DFT results

* C5 Ge1 Si6 (space group Cm): PBE+rVV10L near-Fermi-level density of states (DOS, window half-width ≈ 0.4 eV) 0.081 states/eV per atom
* Al6N5P (space group P3m1): DFT (PBEsol) near-Fermi-level density of states (DOS, window half-width ≈ 0.4 eV) 0.079 states/eV per atom
* silver lead phosphide (Ag4PbP10) (space group R3m), on the lattice of Cu4PbP10: MS2 near-Fermi-level density of states (DOS, window half-width ≈ 0.4 eV) 0.039 states/eV per atom
* zirconium platinum silicide (ZrPtSi) (space group P4/nmm): DFT-LDA near-Fermi-level density of states (DOS, window half-width ≈ 0.4 eV) 0.667 states/eV per atom
* ordered Ta0.5Nb0.5W (space group C2/m), C2/m order with 67% unlike pairs: PBE+SOC near-Fermi-level density of states (DOS, window half-width ≈ 0.4 eV) 0.645 states/eV per atom
* O8 Si1 W1 Zr2 (space group R3m): WC (remark: doubtful: the average over energy may be far from the value at the Fermi level itself, and can even change the other way) near-Fermi-level density of states (DOS, window half-width ≈ 0.4 eV) 0.326 states/eV per atom
* MgMn6Sn6 (space group P6/mmm), spins alternating (0001) planes: DFT (PBE) near-Fermi-level density of states (DOS, window half-width ≈ 0.4 eV) 0.721 states/eV per atom, maximum spin magnetic moment on a single atom 2.279 μ_B [experiment: MgMn6Sn6 (P6/mmm): ordered moment = 2.29 μB (single crystal, for Mn, 5 K, single-crystal neutron diffraction)]
* ScB2N3 (space group P63/mmc): rev-vdW-DF2 near-Fermi-level density of states (DOS, window half-width ≈ 0.4 eV) 0.226 states/eV per atom